DFT results

DFT-LDA gives VMoN2 (space group P3m1, No. 156) a volume per atom of 9 Å³/atom.
In experiments on ZnS (F-43m), the volume is 19.78 Å³/atom (diffraction). PET-OMat-S+D3(BJ) (machine-learned potential) predicts that zinc-blende ZnS (space group F-43m) has a volume per atom of 19 Å³/atom.
Measurements on CaSi2 (P-3m1) find a volume of 22.25 Å³/atom (diffraction). PET-OMat-S (machine-learned potential) predicts that hR3-CaSi2 has a volume per atom of 23 Å³/atom.
Experiment gives Al2Se3 (Cc) a volume of 24.63 Å³/atom (diffraction). CHGNet 0.3.0+D3(BJ) (machine-learned potential) gives Al2Se3 (space group C2/m, No. 12) a volume per atom of 22 Å³/atom.